## Ag3Tl2BiO6 in C2/m
r2SCAN+D4 results
volume: 16.8 Å³/atom

## stannite Cu2HgSnSe4
PET-OMat-S (machine-learned potential) results
volume: 25.5 Å³/atom
lab value: volume = 24.25 Å³/atom (diffraction)

## Pt5SnSb in P4/mmm
r2SCAN+SOC results
volume: 17.6 Å³/atom

## Zr2Ag3Ge in Pmm2
LDA results
volume: 17.5 Å³/atom

## PdIn in Pm-3m
GGA-PBEsol results
volume: 17.1 Å³/atom

## IrCu2 in P-3m1
PET-MAD-S 1.6 (machine-learned potential) results
volume: 12.7 Å³/atom

## SnGe4Si in P3m1
r²SCAN results
volume: 24.2 Å³/atom

## SrPd2In in P6_3/mmc, +1% uniaxial strain along [11-20]
GGA-PBEsol results
volume: 23.0 Å³/atom

## Sn3Ge5 in Cm
GGA-PBEsol results
volume: 27.1 Å³/atom

## TiNbRu3Ga in Amm2, +1.5% uniaxial strain along [001]
HSE results
volume: 14.5 Å³/atom

## CdY2Ag in P4/mmm, +2.4% biaxial strain in the (001) plane
mBEEF results
volume: 25.8 Å³/atom

## chalcopyrite copper aluminium diselenide in I-42d, +2.25% uniaxial strain along [110]
r²SCAN results
volume: 21.8 Å³/atom
lab value: unstrained CuAlSe2 (I-42d): volume = 21.54 Å³/atom (diffraction)